Q: What does SCAN+rVV10 give for rhombohedral Ba$_{3}$Ca$_{3}$Bi$_{2}$SbH$_{3}$ (#155)?
A: The mean atomic volume is 29 Å^3/atom.

Q: What does PET-OMAD-S (machine-learned potential) give for cubic NiPt$_{3}$Si$_{8}$ (#221)?
A: The mean atomic volume is 15 Å^3/atom.

Q: What does PBEsol+U give for Cd6S5Te (P3m1)?
A: The mean atomic volume is 26 Å^3/atom.

Q: What does AM05 give for tetragonal MgHgGe$_{2}$As$_{4}$ (#82)?
A: The mean atomic volume is 25 Å^3/atom.

Task: estimate the HSE06 result for ScSF (Pnma).
Answer: mean atomic volume 16 Å^3/atom

Q: What does HSE06+D3(BJ) give for monoclinic InGaTe$_{3}$ (#11)?
A: The mean atomic volume is 32 Å^3/atom.

Q: What does PBEsol give for monoclinic LuSeO$_{3}$F (#11)?
A: The mean atomic volume is 16 Å^3/atom.

Q: What does MS2 give for hexagonal SrAuSb (#187)?
A: The mean atomic volume is 28 Å^3/atom.
As measured, SrAuSb (P63/mmc) has a volume of 27.40 Å³/atom (diffraction).

Task: estimate the PBEsol result for orthorhombic Ca$_{2}$Ga$_{2}$O$_{5}$ (#46).
Answer: mean atomic volume 12 Å^3/atom

Task: estimate the r2SCAN+D3(BJ) result for rhombohedral VSe$_{2}$ (#160).
Answer: mean atomic volume 20 Å^3/atom

Task: estimate the r2SCAN result for monoclinic Ca$_{4}$Pd$_{4}$ZnCd (#12).
Answer: mean atomic volume 22 Å^3/atom

Q: What does CHGNet 0.3.0 (machine-learned potential) give for orthorhombic KRbAg$_{2}$O$_{4}$ (#38)?
A: The mean atomic volume is 21 Å^3/atom.

Q: What does SCAN+rVV10 give for trigonal AlGeP (#156)?
A: The mean atomic volume is 21 Å^3/atom.

Task: estimate the AM05 result for Na3AgCl3Br (Pm-3m).
Answer: mean atomic volume 23 Å^3/atom

Q: What does HSE06 give for tetragonal CaNi$_{2}$P$_{4}$ (#139)?
A: The mean atomic volume is 16 Å^3/atom.

Task: estimate the B1WC result for RbCeS2 (R-3m) (+2.4% uniaxial strain along [1-100]).
Answer: mean atomic volume 29 Å^3/atom
Experiment gives unstrained RbCeS2 (R-3m) a volume of 29.77 Å³/atom (293 K, diffraction).

Task: estimate the HISS result for tetragonal Ag$_{2}$CuAsTe$_{4}$ (#82).
Answer: mean atomic volume 30 Å^3/atom

Q: What does HSE06 give for orthorhombic MgHfO$_{3}$ (#63)?
A: The mean atomic volume is 11 Å^3/atom.

Q: What does PBEsol give for orthorhombic Ti$_{3}$TaNb$_{2}$W$_{3}$Al$_{3}$ (#44) (biaxially strained by +1% in the (001) plane)?
A: The mean atomic volume is 16 Å^3/atom.

Q: What does HSE06 give for orthorhombic BeB$_{2}$C$_{2}$ (#58)?
A: The mean atomic volume is 7 Å^3/atom.

Q: What does r2SCAN give for Sc3Ga (I4/mmm)?
A: The mean atomic volume is 21 Å^3/atom.

Q: What does r2SCAN+D3(BJ)+SOC give for trigonal Cd$_{2}$OS (#156)?
A: The mean atomic volume is 20 Å^3/atom.

Task: estimate the PET-MAD-S 1.6 (machine-learned potential) result for orthorhombic Ta$_{2}$O$_{5}$ (#59) (uniaxial [001] strain of -2%).
Answer: mean atomic volume 14 Å^3/atom
As measured, unstrained Ta2O5 (Pmmm) has a volume of 12.73 Å³/atom (diffraction).

Task: estimate the r2SCAN+rVV10 result for SnTe (P3m1).
Answer: mean atomic volume 36 Å^3/atom
As measured, SnTe (Fm-3m) has a volume of 31.55 Å³/atom (diffraction).